Simulation summary

According to HSE06, silver antimony sulfide (AgSbS2) (C2/c) has a computed minimum direct band gap of 1.04 eV. As measured, AgSbS2 (miargyrite, monoclinic, Cc) has a band gap of 1.72 eV (powder, diffuse reflectance spectroscopy).

At the r²SCAN level, Hg2Cd (I4/mmm) shows a density of 11.94 g/cm³, a signed distance to the hull of all other phases (positive above) of 10 meV per atom, a cohesive energy Ec of 0.65 eV/atom and a N(EF) of 0.28 per eV per atom.